First-principles data

When ordered PbS0.25Se0.75 (P4/mmm, no. 123) is calculated with GGA-PBE, the cell volume per atom is 29.2 Å³/atom.

When K2NiF4-type distrontium ruthenate (uniaxially strained by -2% along [100]) is calculated with GGA-PBE, the net magnetic moment μ is 0.02 μB per atom.

We ran PET-OMat-S (machine-learned potential) on Mg4Sn3SiAs8 (P3m1, no. 156) and found that its cell volume per atom is 27.7 Å³/atom.

We ran GW (G₀W₀@PBE) on HfZrNi2Sn2 (R3m, no. 160) (+2% [0001] uniaxial strain, lateral dimensions fixed) and found that its theoretical E_g^dir is 1.117 eV.

When a sheet of Hf2Se3S is calculated with PET-MAD-S 1.6 (machine-learned potential), the formation energy is -1.60 eV atom⁻¹.

We ran rSCAN on SrCaTi2O6 (P4/mmm) (on the lattice of SrCaHf2O6) and found that its theoretical E_g^dir is 2.078 eV.

When VAl5 (R-3c, no. 167) (+2% biaxial strain parallel to (0001), zero out-of-plane strain) is calculated with GGA-PBEsol, the D(E) averaged from about 0.4 eV below to about 0.4 eV above E_F is 0.390 states/eV per atom.

When MoVC2 (Pmma, no. 51) is calculated with GGA-PBE, the cell volume per atom is 10.0 Å³/atom.

We ran GGA-PBEsol on ZrNbO4 (P-4m2, no. 115) (-1.5% biaxial strain parallel to (001)) and found that its strain energy E_s is 9.486 meV atom⁻¹ and its average in-plane normal stress (+ tensile, − compressive) is -9.209 GPa.

We ran GGA-PBE on K3NaCu4Mo4N8 (I-4m2, no. 119) (pressure: 3 GPa) and found that its D(E) averaged from about 0.4 eV below to about 0.4 eV above E_F is 0.545 states/eV per atom.

We ran GGA-PBE on HfSnO4 (Pnc2, no. 30) and found that its density is 8.061 g/cm3, its average nearest-neighbor distance is 2.050 Å, its cell length a is 5.270 Å, its b-axis length is 4.888 Å, its c-axis length is 5.777 Å and its mean Sn-site bond distance (CN = 7) is 2.275 Å.

When YSc2Ga3N6 (C2/m, no. 12) (same cell size and shape as YSc2In3N6) is calculated with GGA-PBEsol, the average nearest-neighbor distance is 2.084 Å and the mean Ga-site bond distance (CN = 6) is 2.327 Å.

When MoRe3 (Pmm2) is calculated with MACE-MPA-0 (machine-learned potential), the formation energy is 0.12 eV atom⁻¹.

We ran PBE+U on RbCrAsO4 (P-1) and found that its cell length a is 5.175 Å, its b-axis length is 5.249 Å and its c-axis length is 10.37 Å.

In the lab, unstrained CuHgSBr (Pmma) shows a volume of 23.77 Å³/atom (diffraction). We ran DFT-LDA on CuHgSBr (Pmma, no. 51) (+1% biaxial strain parallel to (100)) and found that its cell volume per atom is 22.4 Å³/atom.

When HfTi3Si2Ge2 (Pm, no. 6) (+2% [100] uniaxial strain, lateral dimensions fixed) is calculated with DFT-LDA, the D(E) averaged from about 0.2 eV below to about 0.2 eV above E_F is 0.301 states/eV per atom.